- Fe7Ni in Im-3m: HSE06 hybrid DFT lowest optical phonon at the zone centre (negative if imaginary) 87.81 cm⁻¹
- Si4Ge3Sn in R3m: DFT (PBEsol) density of states within about 0.2 eV of the Fermi level 0.112 states/eV per atom
- LiRhO2 in R3m: RPA@r2SCAN energy of formation -1.3 eV/atom
- KTaP2 in I-42d: WC calculated smallest direct gap 0.798 eV
- NiCuAl in Imma, on the lattice of TiCuAl: EAM (force field) (remark: without LO-TO splitting) top optical phonon 423 cm-1
- Cs2Li4BrCl5 in I-42m: DFT-LDA energy of formation -2.0 eV/atom
- Ba2CdH6 in P-3m1: WC+SOC hole mass (harmonic mean over directions) 0.440 m_e
- Ba2SiF8 in C2/m: SCAN+rVV10 volume 16 Å³/atom
- Zr5TiSn2 in I4/mmm, [001]–[110] shear strain: +3%: TM density of states within about 0.2 eV of the Fermi level 1.231 states/eV per atom, energy relative to the unstrained cell 4.672 meV/atom, shear stress 2.461 GPa
- NbAl5 in P6322: DFT (PBEsol) density of states within about 0.4 eV of the Fermi level 0.571 states/eV per atom
- Mg2NF in I41/amd: DFT-LDA volume 11 Å³/atom; vs experiment: volume 11.00 Å³/atom (diffraction)
- TlPSSe2 in Immm: DFT-LDA (remark: doubtful: it relaxed to a cell whose proportions differ from the given one's by over 8%) hole mass (harmonic mean over directions) 0.533 m_e